DFT results

formula, symmetry, system, method, remark, result, expt.
HfZrSn2Se8, "C2, No. 5", "-3% biaxial strain in the (010) plane, other dimensions held", PBE, doubtful, directionally averaged hole effective mass (harmonic mean) 0.592 mₑ, -
LaLuAl2O6, "I-42m, No. 121", +3% biaxial strain in the (001) plane, r²SCAN, doubtful, directionally averaged hole effective mass (harmonic mean) 1.441 mₑ, -
SnGe2SeTe2, "Imm2, No. 44", -, mBJ, doubtful: the gap is so narrow that the bands may be inverted, directionally averaged hole effective mass (harmonic mean) 0.104 mₑ, -
Mg3ZnO4, "Cmmm, No. 65", -0.8% uniaxial strain along [010], PBE, doubtful, directionally averaged hole effective mass (harmonic mean) 1.536 mₑ, -
ZrGe3O8, "P-4m2, No. 115", -, PBE, doubtful, directionally averaged hole effective mass (harmonic mean) 3.034 mₑ, -
Mg3Al2N4, C2/c, -, PBE, doubtful, directionally averaged hole effective mass (harmonic mean) 0.742 mₑ, -
YPS4, "I-4, No. 82", -, LDA, -, directionally averaged hole effective mass (harmonic mean) 0.506 mₑ, -
CuPt-ordered GaAlAs2, -, +1.5% uniaxial strain along [0001], r²SCAN, -, directionally averaged hole effective mass (harmonic mean) 0.178 mₑ; strain-induced change in total energy 2.135 meV/atom; uniaxial stress σ (positive in tension) 2.091 GPa, -
ScAlO3, "R3c, No. 161", -, PBEsol, -, directionally averaged hole effective mass (harmonic mean) 1.085 mₑ; Hill-averaged shear modulus GH 103.3 GPa; VRH-averaged elastic modulus E 262.3 GPa; elastic modulus C11 382.5 GPa; elastic modulus C12 177.4 GPa, "ScAlO3 (perovskite, Pnma): shear modulus = 140 GPa (isotropic aggregate)"
SnZnO2, "R3m, No. 160", -, PBE, doubtful, directionally averaged hole effective mass (harmonic mean) 1.191 mₑ, -
InTaO4, "P-4m2, No. 115", at 2 GPa, PBEsol, -, directionally averaged hole effective mass (harmonic mean) 1.490 mₑ, -
Y3GeN3O2, Fmm2, +0.75% biaxial strain in the (001) plane, r²SCAN, -, directionally averaged hole effective mass (harmonic mean) 0.994 mₑ; strain-induced change in total energy 1.287 meV/atom; mean biaxial stress (tension positive) 2.442 GPa, -
cubic perovskite BaTiO3, -, "-4.5% biaxial strain in the (110) plane, other dimensions held", PBE, doubtful, directionally averaged hole effective mass (harmonic mean) 1.082 mₑ, -
Pb2ZrTiO6, I4mm, +0.5% uniaxial strain along [001], PBE, -, directionally averaged hole effective mass (harmonic mean) 0.556 mₑ; strain-induced change in total energy -0.039 meV/atom; uniaxial stress σ (positive in tension) 0.073 GPa, -
BaPbSn2O6, "P4/mmm, No. 123", -, PBE, doubtful, directionally averaged hole effective mass (harmonic mean) 1.194 mₑ, -
cubic CsPbBr3, Pm-3m, +1.5% biaxial strain in the (001) plane, PBEsol, -, directionally averaged hole effective mass (harmonic mean) 0.126 mₑ, unstrained CsPbBr3 (Pnma): hole mass = 0.26 m_e (angle-resolved photoelectron spectroscopy)